First-principles data

At the GLLB-SC level, cubic Zn3HgS4 [P-43m, No. 215] shows a theoretical band gap of 2.4 eV.

At the HSE06+D3(BJ) level, Ti2SSeTe2 [Pm] shows an average DOS within approximately ±0.2 eV of the Fermi level of 0.208 states/eV per atom.

According to LDA, orthorhombic GaAlSb2 [Pmc21, No. 26] has a volume of 28 A^3/atom.

According to rigid-ion Morse (force field), hexagonal BaCa3O4 [P63/mmc, No. 194] has a volume of 16 A^3/atom.

According to SevenNet-0 (machine-learned potential), L10 InMg (remark: without LO-TO splitting) has a top zone-centre optical mode of 166 cm-1.

According to PBEsol, cubic HfPtRhIn [F-43m, No. 216] has an average DOS within approximately ±0.2 eV of the Fermi level of 0.569 states/eV per atom, a ⟨vF⟩ of 5.151 10⁵ m/s, an isotropically averaged Drude plasma energy of 5.025 eV and a (ρλ)_avg over directions of 10.93 10⁻¹⁶ Ω m².

At the HISS level, orthorhombic VCr3B2 [Fmm2, No. 42] shows an average DOS within approximately ±0.2 eV of the Fermi level of 0.326 states/eV per atom.

At the HSE06+D3(BJ) level, monoclinic AlGaSSe2 [Cm, No. 8] shows a theoretical band gap of 2.4 eV.

At the PBEsol level, tetragonal MgSc3FeCo [I4/mmm, No. 139] (remark: doubtful: two programs disagree under PBEsol) shows an average DOS within approximately ±0.4 eV of the Fermi level of 0.655 states/eV per atom.

According to HSE06, tetragonal InBSb2 [P-4m2, No. 115] (uniaxial [001] strain of +0.8%) has a theoretical band gap of 0.0 eV.

At the r2SCAN level, wurtzite BP [P63mc, No. 186] (uniaxial [11-20] strain of +3%) shows a volume of 12 A^3/atom. As measured, unstrained BP (F-43m) has a volume of 11.77 Å³/atom (diffraction).

At the HSE06 level, rhombohedral Ba2RhCu2 [R-3m, No. 166] shows a theoretical band gap of 0.0 eV.

At the MACE-MPA-0 (machine-learned potential) level, monoclinic NaTlTeSe4 [Cm, No. 8] shows a volume of 31 A^3/atom.

At the vdW-DF2 level, tetragonal Rb2CdF4 [I4/mmm, No. 139] shows a theoretical min. direct gap of 4.307 eV.

According to MACE-MPA-0 (machine-learned potential), RuS2 [P42/mnm] has a minimum optical phonon frequency ω_min at the Γ point (imaginary modes negative) of 58.85 cm-1.

At the PBEsol level, orthorhombic SrTiSi2O7 [Cmcm, No. 63] (uniaxial [001] strain of -0.75%) shows an εs of 11.

According to r2SCAN, tetragonal ZrAl2Ga [P4/mmm, No. 123] (keeping the ZrZn2Ga lattice) has an ab-plane electron-phonon resistivity at room temperature of 13.03 μΩ-cm, a phonon contribution to the c-axis resistivity at room temperature of 11.54 μΩ-cm, an electron-phonon mass enhancement parameter λ of 0.528 and a conduction-electron mean free path at room temperature of 7.753 nm.

According to HSE06, CuAg2Pd [I4/mmm] has an average DOS within approximately ±0.2 eV of the Fermi level of 0.239 states/eV per atom, a GH of 33.94 GPa, an isotropic Young's modulus in the Voigt–Reuss–Hill (VRH) scheme of 92.64 GPa, an elastic stiffness constant C11 of 134.6 GPa, an elastic stiffness constant C12 of 104.3 GPa and an elastic stiffness constant C13 of 102.0 GPa.

At the PBEsol level, La6Ti3O2 [I4/mmm] shows an average DOS within approximately ±0.4 eV of the Fermi level of 1.185 states/eV per atom, a GH of 20.95 GPa, an isotropic Young's modulus in the Voigt–Reuss–Hill (VRH) scheme of 51.86 GPa, an elastic stiffness constant C11 of 77.88 GPa, an elastic stiffness constant C12 of 35.56 GPa and an elastic stiffness constant C13 of 8.34 GPa.

At the PBEsol on HSE06 bands + SOC level, GaAl2P3 [P3m1] (at 4 GPa) shows an electron mobility (directional average, 300 K) of 510.5 cm² V⁻¹ s⁻¹, an electron mobility (⊥ c, 300 K) of 506.8 cm² V⁻¹ s⁻¹, a c-axis electron mobility at room temperature of 517.8 cm² V⁻¹ s⁻¹, a 300 K hole mobility μp, avg. over crystal directions of 147.6 cm² V⁻¹ s⁻¹, a basal-plane hole mobility at room temperature of 174.5 cm² V⁻¹ s⁻¹ and a hole mobility along the c axis at room temperature of 93.82 cm² V⁻¹ s⁻¹.

At the MS-PBEl level, hexagonal VFeSb [P63/mmc, No. 194] (uniaxially strained by +3% along [1-100], zero transverse strain) (remark: doubtful) shows a spin polarization near the Fermi level of 12.77 % and a largest local magnetic moment (spin contribution) of 1.196 μ_B.

At the EAM (force field) level, trigonal MoPt2Au2 [P-3m1, No. 164] (uniaxial [1-100] strain of +1%) shows a volume of 16 A^3/atom.

According to MACE-MPA-0 (machine-learned potential), V4CuGa [Cmmm] (remark: without LO-TO splitting) has a top zone-centre optical mode of 256 cm-1.

According to PBEsol, LiCo2GaO4 [I-42m] (remark: not the ground state) has a theoretical band gap of 0.0 eV.

According to HSE06, trigonal W4CuAl3 [P3m1, No. 156] has a volume of 15 A^3/atom.

According to HSE06, orthorhombic Mg2GeO4 [Imma, No. 74] has a longest center-to-vertex distance in the Mg coordination polyhedron of 2.124 Å.

According to HSE06, monoclinic ZrTaSi2O7 [C2, No. 5] (remark: doubtful: a missing or small moment may come from starting with too little spin, or none) has an average DOS within approximately ±0.4 eV of the Fermi level of 0.243 states/eV per atom.

At the HSE12s level, B2 FeSi ((110)-plane biaxial strain: -1%) shows a volume of 10 A^3/atom.

According to PBEsol, tetragonal BaSrZn2 [P4/mmm, No. 123] has an average DOS within approximately ±0.2 eV of the Fermi level of 0.630 states/eV per atom, a ⟨vF⟩ of 5.085 10⁵ m/s, a GH of 18.73 GPa, an isotropic Young's modulus in the Voigt–Reuss–Hill (VRH) scheme of 45.39 GPa, an elastic stiffness constant C11 of 46.15 GPa and an elastic stiffness constant C12 of 16.12 GPa.

At the CHGNet 0.3.0 (machine-learned potential) level, BaSrCaWO6 [Cm] shows a volume of 15 A^3/atom.

According to rVV10, TaSe2 [R-3m] (-2.25% uniaxial strain along [11-20]) has a volume of 23 A^3/atom. Experiment gives unstrained TaSe2 (P63/mmc) a volume of 21.67 Å³/atom (diffraction).

According to AM05, tetragonal MgScGe2 [P4/mmm, No. 123] has an average DOS within approximately ±0.2 eV of the Fermi level of 0.461 states/eV per atom.